Simulation summary

rocksalt vanadium carbide (No. 225) | PBE | volume per atom 9.0 Å3/atom [experiment: volume = 9.14 Å³/atom (diffraction)]
AlN (P-6m2) | rSCAN | calculated smallest direct gap 2.246 eV [experiment: AlN (F-43m): smallest direct gap = 5.93 eV (film, spectroscopic ellipsometry)]
cubic LiMg2Ga (No. 225) | PET-OMat-S (machine-learned potential) | volume per atom 18.5 Å3/atom [experiment: volume = 17.72 Å³/atom (diffraction)]
trigonal CuZnO2 (No. 156) | RPBE | volume per atom 12.6 Å3/atom
orthorhombic Si3GeSn2 (No. 44), -1.6% strain applied along the [001] axis | PBEsol | calculated energy band gap 0.00 eV
LiVF3 (P63/mmc), on the lattice of LiTaF3 | PBEsol | mean nearest-neighbour distance 1.848 Å | average V-site bond length (6 nearest neighbors) 2.157 Å
orthorhombic W5GeSi2 (No. 46) | PBEsol (remark: doubtful: the average over energy may be far from the value at the Fermi level itself, and can even change the other way) | density of states N(E) averaged over approximately E_F ± 0.4 eV 0.570 states/eV per atom
orthorhombic Mg14ZnIn (No. 38) | revTPSS | density of states N(E) averaged over approximately E_F ± 0.4 eV 0.375 states/eV per atom
monoclinic Sc4AlN5 (No. 12) | HSE03 | calculated energy band gap 1.02 eV
hexagonal gallium phosphide, +0.8% strain applied along the [11-20] axis | r2SCAN+D4 | volume per atom 20.1 Å3/atom [experiment: unstrained GaP (F-43m): volume = 20.24 Å³/atom (diffraction)]
trigonal CdZnTe2 (No. 156), (0001) biaxial strain, ε_∥ = +2%, ε_⊥ = 0 | WC | calculated energy band gap 0.52 eV
tetragonal chromium nitride (No. 139) | PBEsol | incompressibility 276 GPa [experiment: CrN (Pnma): bulk modulus = 262 GPa (powder, 295 K, synchrotron XRD in a diamond-anvil cell)]
BiSb3Se4Te2, atomically thin sheet | HSE06@PBE | calculated energy band gap 1.33 eV
trigonal InBN2 (No. 156) | rev-vdW-DF2 | theoretical density 6.405 g/cm3 | mean nearest-neighbour distance 1.866 Å | lattice parameter a 2.973 Å | unit-cell edge length c 10.41 Å | In-site bond distance averaged over the first neighbor shell 2.091 Å
tetragonal CdSnO2 (No. 99) | LDA | volume per atom 16.2 Å3/atom
MgCu2ZnO4 (Pm), on the lattice of MgCd2ZnO4 | PBEsol | mean nearest-neighbour distance 1.949 Å | average Cu-site bond length (4 nearest neighbors) 2.122 Å